Computed values

According to r²SCAN, Hf$_{5}$Zr$_{4}$C (R-3m, no. 166) (no spin) has a crystal density of 10.02 g/cm³, a cohesive energy of the solid of 6.38 eV atom⁻¹ and a DOS(E$_{F}$) of 1.22 per eV per atom.
According to HSE06+D3, BiSe2 (C2/m) has an enthalpy of formation of -0.3 eV atom⁻¹.
According to r2SCANh, BeTiN$_{2}$ (I-42d, no. 122) has a net magnetic moment μ of 0.0 Bohr magnetons per atom.
At the r²SCAN level, K$_{2}$W$_{3}$Mo$_{3}$Se$_{6}$ (Pm, no. 6) shows an energy above the lowest-energy combination of other phases of -1 meV/atom and a DOS(E$_{F}$) of 0.00 per eV per atom.
At the GGA-PBE level, La$_{4}$O$_{4}$Se$_{3}$ (Amm2, no. 38) shows an enthalpy of formation of -2.9 eV atom⁻¹.
At the GGA-PBE level, KAlSeS (Cc, no. 9) shows a crystal density of 2.64 g/cm³, an energy above the lowest-energy combination of other phases of 14 meV/atom and a cohesive energy of the solid of 3.69 eV atom⁻¹.
According to r2SCAN+U, BaLaMn$_{2}$O$_{6}$ (Fm-3m, no. 225) has a shear modulus of elasticity of 106 GPa and an E-modulus of 265 GPa.
At the r²SCAN level, ZnHfF$_{6}$ (Fm-3m, no. 225) shows a computed E$_{g}$^dir of 7.58 eV.
According to r²SCAN, RhRuO$_{4}$ (I4$_{1}$md, no. 109) has a net magnetic moment μ of 0.0 Bohr magnetons per atom.
At the r2SCAN+U level, MnCr2O2F4 (P42/mnm) shows a maximum on-site magnetic moment of 4.14 Bohr magnetons, a saturation magnetisation μ_0M_s of 0.00 T and an energy by which FM order is favored over the best competing order of -18 meV per magnetic atom.
At the r²SCAN level, BaMnH$_{3}$ (Pm-3m, no. 221) (remark: the magnetic order is undecided) shows a net magnetic moment μ of 0.8 Bohr magnetons per atom.
According to HSE, BaGd2Th2O8 (R-3m) has a computed E$_{g}$^dir of 4.83 eV.
According to r2SCAN+rVV10, trigonal RbK2TbV2O8 (P-3m1) (remark: 4f moments left out) has a net magnetic moment μ of 0.0 Bohr magnetons per atom.
According to r2SCAN+rVV10, Rb2SnTeO6 (P-31c) has an incompressibility of 71 GPa.
According to r²SCAN, Na$_{2}$MgSe$_{2}$ (Pbcn, no. 60) has a net magnetic moment μ of 0.0 Bohr magnetons per atom.
According to HSE06, on r2SCAN+rVV10's cells, Hg$_{2}$TeS (P3$_{2}$21, no. 154) has a pressure coefficient of the HSE06 band gap of -236.3 meV per GPa.
At the r2SCAN+rVV10 level, iron(III) oxyfluoride (Pna2$_{1}$, no. 33) shows a crystal density of 4.80 g/cm³, an energy above the lowest-energy combination of other phases of 45 meV/atom and a cohesive energy of the solid of 4.99 eV atom⁻¹. Measurements on FeOF (rutile, P42/mnm) find a density of 4.58 g/cm³ (X-ray density, X-ray cell).
According to HSE, Mn$_{3}$FeGaS$_{6}$ (P6$_{3}$, no. 173) has a computed band gap of 2.1 eV.
At the r2SCAN+rVV10 level, HfGeS$_{3}$ (P2$_{1}$/m, no. 11) shows a computed band gap of 0.9 eV.
At the r²SCAN level, K$_{2}$Ag$_{2}$F$_{5}$ (Pmn2$_{1}$, no. 31) shows an enthalpy of formation of -2.0 eV atom⁻¹.
At the r2SCAN+U level, NaFe(PO$_{4}$)F (C2/c, no. 15) shows a computed band gap of 2.5 eV.
According to r²SCAN, CsEuZnO$_{3}$ (Cmcm, no. 63) has a crystal density of 5.87 g/cm³, an energy above the lowest-energy combination of other phases of 17 meV/atom and a cohesive energy of the solid of 4.31 eV atom⁻¹.
At the r²SCAN level, NiAlSi (I4/mmm, no. 139) shows a net magnetic moment μ of 0.0 Bohr magnetons per atom.
At the r²SCAN level, KTaSiO5 (P-3m1) shows a computed E$_{g}$^dir of 3.59 eV.
According to r2SCAN+rVV10, SrSiP$_{2}$ (I-42d, no. 122) has a crystal density of 3.25 g/cm³ and a cohesive energy of the solid of 4.30 eV atom⁻¹.
At the r²SCAN level, HfSn(BO$_{3}$)$_{2}$ (R-3, no. 148) shows an enthalpy of formation of -2.6 eV atom⁻¹.
According to an optimally tuned hybrid with spin-orbit coupling, Rb$_{3}$MgH$_{5}$ (I4/mcm, no. 140) has a computed band gap of 5.8 eV.
According to r²SCAN, calcium fluorotitanate (Fm-3m, no. 225) has a net magnetic moment μ of 0.0 Bohr magnetons per atom.
At the r²SCAN level, RbNb$_{3}$O$_{2}$N$_{4}$ (Immm, no. 71) shows a crystal density of 4.86 g/cm³, an energy above the lowest-energy combination of other phases of 23 meV/atom and a cohesive energy of the solid of 6.08 eV atom⁻¹.
According to r²SCAN, rock-salt calcium sulphide (Fm-3m, no. 225) has an average volume per atom of 23 Å^3/atom. As measured, it has a volume of 23.03 Å³/atom (diffraction).
At the r²SCAN level, γ'-MoC (P63/mmc) shows an incompressibility of 364 GPa.
At the r2SCAN+rVV10 level, RbLiAu$_{2}$Te$_{2}$ (Cmme, no. 67) shows an average volume per atom of 30 Å^3/atom.